Simulation summary

At the PET-MAD-S 1.6+D3(BJ) (machine-learned potential) level, trigonal Bi3Te2Se in P3m1 (-0.8% (0001) biaxial strain) shows a mean atomic volume of 33.0 A^3/atom.
According to PET-OMAD-S (machine-learned potential), cubic InAl3As4 in P-43m (+1.5% axial strain in the [001] direction) has a mean atomic volume of 24.2 A^3/atom.
According to GGA-PBEsol, BaSrZr2O6 in P4/mmm (+3.6% biaxial strain in the (001) plane) has a mean atomic volume of 15.2 A^3/atom.
According to GGA-PBE, orthorhombic W2TiVO8 in Immm (-1.2% (001) biaxial strain) (remark: not the ground state) has a mean atomic volume of 10.7 A^3/atom.
At the GGA-PBEsol level, tetragonal NbZrCN in P4/mmm shows a mean atomic volume of 11.4 A^3/atom.
According to GGA-PBE, inverse perovskite Ti3InC has a mean atomic volume of 15.3 A^3/atom.
At the PBE+D3(BJ) level, trigonal W2Mo2S5Se3 in P3m1 shows a mean atomic volume of 18.2 A^3/atom.
At the MACE-MPA-0 (machine-learned potential) level, B20 CoSi in P213 (at 6 GPa) shows a mean atomic volume of 10.5 A^3/atom.
At the GFN1-xTB (tight binding) level, hexagonal WMoS4 in P-6m2 (+1.5% (0001) biaxial strain) (remark: doubtful: it relaxed to a cell whose proportions differ from the given one's by over 8%) shows a mean atomic volume of 17.7 A^3/atom.
At the optB88-vdW level, trigonal HfSiC2 in P3m1 (P3m1 site ordering, fraction of unlike pairs = 25%) shows a mean atomic volume of 13.1 A^3/atom.
At the PET-MAD-S 1.6 (machine-learned potential) level, monoclinic TaNbMoSi6 in P2 shows a mean atomic volume of 14.0 A^3/atom.
According to PET-MAD-S 1.6 (machine-learned potential), tetragonal MgGeP2 (magnesium germanium phosphide) in I-42d has a mean atomic volume of 22.2 A^3/atom.
According to GGA-PBEsol, rhombohedral ZnSiN2 (zinc silicon nitride) in R3m (-2.4% (0001) biaxial strain) has a mean atomic volume of 10.1 A^3/atom.
According to MACE-MPA-0 (machine-learned potential), orthorhombic Pb2MgSSe2 in Immm has a mean atomic volume of 26.4 A^3/atom.
According to PET-OMAD-S (machine-learned potential), monoclinic Rb2NaAgTi2O6 in C2 has a mean atomic volume of 15.0 A^3/atom.
According to GGA-PBEsol, RuRhAl2 in Fm-3m has a mean atomic volume of 13.2 A^3/atom.
At the CHGNet 0.3.0 (machine-learned potential) level, tetragonal GaAlP2 in P-4m2 (-0.75% axial strain in the [100] direction) shows a mean atomic volume of 20.9 A^3/atom.
According to GGA-PBEsol, monoclinic LaP5 (lanthanum pentaphosphide) in P21/m (+0.75% (001) biaxial strain) (remark: doubtful: this method may have relaxed the cell to another structure than the given one) has a mean atomic volume of 20.0 A^3/atom.
According to rev-vdW-DF2, AuO2F6 in P-1 (at 2 GPa) has a mean atomic volume of 12.1 A^3/atom. Experiment gives AuO2F6 (P-1) at ambient pressure a volume of 13.06 Å³/atom (diffraction).
At the PET-OMat-S (machine-learned potential) level, monoclinic PdSeO4 (palladium selenate) in C2/c shows a mean atomic volume of 17.0 A^3/atom.
At the DFT-LDA level, wurtzite InSb in P63mc shows a mean atomic volume of 33.7 A^3/atom. Measurements on InSb (F-43m) find a volume of 34.12 Å³/atom (diffraction).
At the WC level, hexagonal Nb4As2O in P-6m2 shows a mean atomic volume of 16.6 A^3/atom.
According to GGA-PBEsol, orthorhombic Tl2Ga2SeTe3 in Fmm2 (-1.5% axial strain in the [100] direction) has a mean atomic volume of 28.2 A^3/atom.
According to DFT-LDA, orthorhombic tin(II) selenide in Pnma (-2.4% (100) biaxial strain) has a mean atomic volume of 24.7 A^3/atom. Measurements on unstrained SnSe (Fm-3m) find a volume of 27.27 Å³/atom (diffraction).